Calculated properties

TM gives hexagonal Ta₆CuP₂ (tantalum copper phosphide) (P-62m) a volume of 16 Å³ per atom. PET-OMat-S (machine-learned potential) predicts that SrMoF6 (Fm-3m) has a volume of 22 Å³ per atom. PBEsol predicts that orthorhombic intermetallic Nb₂Ru₃IrCo₂ (Pmm2) (at 10 GPa) has a volume of 13 Å³ per atom. HSE06+D3 gives monoclinic C₁₀Br₈ (P2₁/c) a volume of 23 Å³ per atom. Measurements on C10Br8 (Pbcn) find a volume of 20.44 Å³/atom (100 K, diffraction). HISS+SOC gives C54 TiGe2 (Fddd) (+2% uniaxial strain along [100]) a volume of 16 Å³ per atom. As measured, unstrained TiGe2 (Fddd) has a volume of 15.97 Å³/atom (diffraction). MACE-MPA-0 (machine-learned potential) predicts that orthorhombic intermetallic Ta₄VPd (Amm2) has a volume of 17 Å³ per atom. HISS gives orthorhombic ZrSn₅Ga₂O₂ (zirconium tin gallium oxide) (Amm2) a volume of 20 Å³ per atom. MS2 predicts that tetragonal copper (I4/mmm) has a volume of 11 Å³ per atom. In the lab, Cu (Fm-3m) shows a volume of 11.81 Å³/atom (diffraction). MACE-MPA-0 (machine-learned potential) gives trigonal MgCu₅S₅Se (P3m1) a volume of 19 Å³ per atom. PBEsol gives AlGaN2 (P-3m1) a volume of 9 Å³ per atom. r2SCAN predicts that rhombohedral Al₅As₂Sb₃ (R-3m) (+1% uniaxial strain along [0001]) has a volume of 21 Å³ per atom. MACE-MPA-0 (machine-learned potential) gives BaSrZr2O6 (Amm2) a volume of 15 Å³ per atom. PET-MAD-S 1.6 (machine-learned potential) predicts that Mg2CuGaSe4 (Fmm2) has a volume of 24 Å³ per atom. r2SCAN gives CsCl-type MnPd (-3% biaxial strain in the (111) plane) (remark: not the ground state) a volume of 15 Å³ per atom. Measurements on unstrained MnPd (Pm-3m) find a volume of 15.63 Å³/atom (diffraction). PET-OMat-S (machine-learned potential) gives tetragonal ErPdAs₂ (erbium palladium arsenide) (P4/nmm) (remark: not the ground state) a volume of 19 Å³ per atom. PET-OMat-S (machine-learned potential) gives hexagonal intermetallic Cs₄RbKBi₂ (P-62m) a volume of 57 Å³ per atom.